Simulation summary

[HSE06@PBE] B6P [R-3m]: calculated band gap Eg = 3.21 eV [measured: band gap = 3.3 eV (300 K, indirect)]
[HSE06@PBE] GeSi2N4 [R3m]: calculated band gap Eg = 3.96 eV
[GW (G₀W₀@PBE)] BaTiO3 [Amm2], +2% biaxial strain in the (100) plane: calculated band gap Eg = 4.08 eV [measured: unstrained BaTiO3 (perovskite, P4mm): band gap = 3.3 eV (approximate)]
[GLLB-SC] wurtzite CdSe, -0.5% uniaxial strain along [0001]: calculated band gap Eg = 1.39 eV [measured: unstrained CdSe (hexagonal, P63mc): band gap = 1.75 eV]
[DFT-PBEsol] CdSnPSb [R3m]: calculated band gap Eg = 0.00 eV
[DFT (r2SCAN)] O3-NaCrO2: calculated band gap Eg = 2.45 eV
[DFT (r2SCAN)] Ge5SiN8 [Pm]: calculated band gap Eg = 2.71 eV
[HSE06@PBE] PbCd2SeTe2 [Cm]: calculated band gap Eg = 1.33 eV
[DFT (LDA)] MgHgSe2 [Pm], +1% biaxial strain in the (001) plane, other dimensions held: calculated band gap Eg = 0.45 eV
[DFT (r2SCAN)] K2SeBr6 [Fm-3m]: calculated band gap Eg = 1.87 eV
[hybrid DFT (HSE06)] TiSSe [P3m1]: calculated band gap Eg = 0.00 eV
[PW91] Sn3GeO8 [Immm]: calculated band gap Eg = 0.97 eV
[DFT-PBEsol] Cs2PbCdCl6 [P4/mmm], +0.5% biaxial strain in the (001) plane: calculated band gap Eg = 1.10 eV
[GW (G₀W₀@PBE)] SnS [Pnma], -0.8% biaxial strain in the (010) plane (remark: doubtful: the k-points may have missed a band edge, or a crossing of bands): calculated band gap Eg = 0.92 eV [measured: unstrained SnS (orthorhombic (GeS-type, Pnma)): band gap = 1.09 eV (single crystal, 300 K, optical absorption)]
[PW91] WMoO6, free-standing 2D crystal, -2.4% uniaxial strain along a shortest lattice vector: calculated band gap Eg = 1.27 eV
[revPBE] 4H-ZnS, +1.6% biaxial strain in the (0001) plane: calculated band gap Eg = 2.02 eV [measured: unstrained ZnS (4H, P63mc): band gap = 3.85 eV]
[DFT-PBE] B4N3As [Cm]: calculated band gap Eg = 0.00 eV
[DFT (LDA)] ScInN2 [C2/m], +1.5% shear strain between [001] and [010]: calculated band gap Eg = 1.39 eV
[DFT (r2SCAN)] In2AlGaO6 [Cm], -3% biaxial strain in the (100) plane: calculated band gap Eg = 2.90 eV
[DFT-PBE] Al3Sn [P6_3/mmc], on the lattice of Ti3Sn: calculated band gap Eg = 0.00 eV
[DFT-PBE] ZrGeO4 [P-4m2]: calculated band gap Eg = 1.01 eV
[hybrid DFT (HSE06)] BC8 C: calculated band gap Eg = 3.53 eV [measured: C (diamond, Fd-3m): band gap = 5.33 eV]
[optB88-vdW] SnReS4 [P-6m2]: calculated band gap Eg = 0.00 eV
[GW (G₀W₀@PBE)] cubic PbTiO3 [Pm-3m], started as Pmmm: calculated band gap Eg = 2.83 eV